At the PET-OMAD-S (machine-learned potential) level, BaPt3Cu2 (P6/mmm) (-2.4% uniaxial strain along [0001]) shows an average volume per atom of 17.5 Å³/atom.
According to DFT (PBEsol), rhombohedral W<sub>4</sub>C<sub>3</sub> (R-3m) has an average volume per atom of 11.2 Å³/atom.
At the DFT-LDA level, body-centered cubic Ar shows an average volume per atom of 30.4 Å³/atom.
At the rev-vdW-DF2 level, trigonal TiZrPtS<sub>6</sub> (P3m1) shows an average volume per atom of 20.0 Å³/atom.
At the r2SCAN meta-GGA level, orthorhombic HfZrNi<sub>8</sub>As<sub>4</sub> (Cmmm) (-2% equibiaxial strain in (100)) shows an average volume per atom of 12.8 Å³/atom.
According to DFT-LDA, hexagonal SnTe<sub>2</sub> (P6<sub>3</sub>/mmc) has an average volume per atom of 30.5 Å³/atom.
According to DFT (PBEsol), monoclinic Hf<sub>2</sub>ZrTiO<sub>8</sub> (Pm) (+1% strain applied along the [001] axis) has an average volume per atom of 19.6 Å³/atom.
At the PET-OMat-S (machine-learned potential) level, rhombohedral CoSc<sub>2</sub>O (R-3m) shows an average volume per atom of 14.5 Å³/atom.
At the DFT (PBEsol) level, MgHg3Se2Te2 (P3m1) shows an average volume per atom of 31.5 Å³/atom.
At the DFT (PBEsol) level, triclinic Mg<sub>4</sub>ZrTiO<sub>8</sub> (P-1) shows an average volume per atom of 12.2 Å³/atom.
According to r2SCAN meta-GGA, rhombohedral SrZrSb<sub>2</sub> (R-3m) has an average volume per atom of 30.5 Å³/atom.
At the r2SCAN meta-GGA level, HgFeC4N4S4 (I-4) shows an average volume per atom of 19.9 Å³/atom.
According to HSE06 hybrid DFT, cubic PtCuGaMg (F-43m) has an average volume per atom of 14.7 Å³/atom.
At the DFT (PBEsol) level, tetragonal Ti<sub>8</sub>PdAuZn<sub>2</sub> (I4/mmm) shows an average volume per atom of 15.9 Å³/atom.
In the lab, IrSn (P63/mmc) shows a volume of 19.05 Å³/atom (diffraction). At the r2SCAN+rVV10 level, NiAs-type IrSn shows an average volume per atom of 19.2 Å³/atom.
At the r2SCAN+rVV10 level, trigonal NbWSe<sub>2</sub>Te<sub>2</sub> (P3m1) shows an average volume per atom of 24.1 Å³/atom.